Simulation summary

Ti3C2Ge [P63/mmc], +1.2% biaxial strain in the (0001) plane
functional: PBE
lattice constant a: 3.134 Å
lattice constant c: 17.79 Å
density: 5.273 g/cm³
mean distance to the nearest neighbour: 2.233 Å
shortest distance from C to its first shell of neighbours: 2.103 Å
longest distance from C to its first shell of neighbours: 2.215 Å
lab value: unstrained Ti3C2Ge (312 MAX phase, P63/mmc): density = 5.6 g/cm³; unstrained Ti3C2Ge (MAX phase, P63/mmc): a = 3.08, c = 17.76 Å

Pb4SeTe3 [R-3m]
functional: PBE
volume: 34.0 Å³ per atom

HfN [P63/mmc]
functional: PBE
remark: doubtful
lattice constant c: 5.677 Å

rhombohedral La2HfCo16 [R3m, rhombohedral]
functional: PBE
formation energy: -0.08 eV per atom

tetragonal ordered K0.4Na0.6F [I4/mmm, tetragonal]
functional: PET-MAD-S 1.6 (machine-learned potential)
remark: without LO-TO splitting
highest zone-center phonon frequency: 368 cm⁻¹

orthorhombic chromium(VI) oxide (CrO3) [Ama2, orthorhombic], -1.2% biaxial strain in the (001) plane
functional: PBE+D3(BJ)
longest distance from O to its first shell of neighbours: 1.753 Å
strain normal to the (001) plane: 0.868 %

trigonal Zr3W3Al2C4 [P3m1, trigonal]
functional: SCAN
density of states within about 0.4 eV of the Fermi level: 0.402 states/eV per atom

tetragonal Cs2AuSbCl6 [P4/mmm, tetragonal]
functional: PBEsol
remark: doubtful
density of states at the Fermi level: 0.185 states/eV per atom

α-Ga4GeO8 [C2/m, monoclinic]
functional: PBE+D3(BJ)
volume: 11.1 Å³ per atom
lab value: volume = 10.84 Å³/atom (diffraction)

orthorhombic Sn2WTeS8 [Pmm2, orthorhombic]
functional: r2SCAN
remark: doubtful: it includes the strain energy of another functional's geometry
formation energy: -0.08 eV per atom

Ta3WC4 [R-3m], at 5 GPa
functional: PBE
density of states within about 0.2 eV of the Fermi level: 0.332 states/eV per atom

hexagonal AgInSn2 [P-6m2, hexagonal], -3% uniaxial strain along [11-20], other dimensions held
functional: PET-OMat-S (machine-learned potential)
energy relative to the unstrained cell: 4.054 meV/atom
uniaxial stress, positive in tension: -1.648 GPa

AlScO3 [Pm-3m]
functional: r2SCAN
mean electron effective mass: 0.65 electron masses

orthorhombic PbSnSSe [Pmm2, orthorhombic]
functional: LDA
remark: doubtful; without LO-TO splitting
highest zone-center phonon frequency: 108 cm⁻¹

trigonal GaAl2As3 [P3m1, trigonal]
functional: HSE06@PBE
computed band gap: 1.89 eV

monoclinic H2NiSO5 [C2/c, monoclinic], -1% uniaxial strain along [001]
functional: SevenNet-0 (machine-learned potential)
energy relative to the unstrained cell: 0.233 meV/atom
uniaxial stress, positive in tension: -0.766 GPa